First-principles data

| crystal | symmetry | system | expt. | method | remark | result |
|---|---|---|---|---|---|---|
| Ti4VCrC4 | C2/m | - | - | SevenNet-0 (machine-learned potential) | - | lowest optical phonon at the zone centre (negative if imaginary) -43.98 cm⁻¹ |
| cubic BP | - | uniaxial [111] strain of -3% | - | PET-OMat-S (machine-learned potential) | - | energy relative to the unstrained cell 13.02 meV/atom; uniaxial stress, positive in tension -11.91 GPa |
| CoBr2 | - | atomically thin sheet | - | DFT (PBE) | - | ionization energy 5.80 eV |
| 1T-HfSe2 | - | - | band gap 1.24 eV (300 K, transmittance and thermoreflectance) | GLLB-SC | - | calculated band gap 0.90 eV |
| TeMoO6 | P4mm | - | - | HSE06 hybrid DFT | - | calculated band gap 1.29 eV |
| Mg2ZnO3 | P3m1 | +1.6% (0001) biaxial strain, out-of-plane dimension fixed | - | DFT-LDA | - | mean electron mass 0.32 m_e |
| Ga3AlIn2N6 | P31m | uniaxial strain ∥ [1-100]: +3%, transverse dimensions constant | - | GFN1-xTB (tight binding) | - | energy relative to the unstrained cell 5.773 meV/atom; uniaxial stress, positive in tension 4.244 GPa |
| SnGeBi4Te8 | C2/m | -1.5% biaxial strain in the (001) plane | - | GFN1-xTB (tight binding) | doubtful: it relaxed to a cell whose proportions differ from the given one's by over 8% | volume 27.5 Å³/atom |
| EuNb2O6 | P4/mmm | uniaxial [001] strain of +1% | - | DFT (PBEsol) | - | volume 13.6 Å³/atom |
| NiCu | P-6m2 | - | - | DFT (PBE) | - | mean Fermi velocity 3.228 10⁵ m/s |
| MoSSe | P63mc | - | MoSSe (P3m1): band gap 1.96 eV (film, 1 layer, 13 K, scanning tunnelling spectroscopy) | B3PW91 | - | calculated band gap 1.64 eV |
| In2SeS | P-6m2 | - | - | PET-MAD-S 1.6+D3(BJ) (machine-learned potential) | - | volume 27.7 Å³/atom |
| HfSi5N8 | Pm | - | - | GFN1-xTB (tight binding) | - | volume 12.0 Å³/atom |
| FeCoMn2 | F-43m | - | - | PET-OMat-S (machine-learned potential) | - | volume 11.3 Å³/atom |
| ScSnGeSbSe5 | P3m1 | -2% equibiaxial strain in (0001) | - | rVV10 | - | volume 25.6 Å³/atom |
| B2NP | P-6m2 | external pressure of 1 GPa | - | PBE+D3(BJ) | without LO-TO splitting | top optical phonon 1355 cm-1 |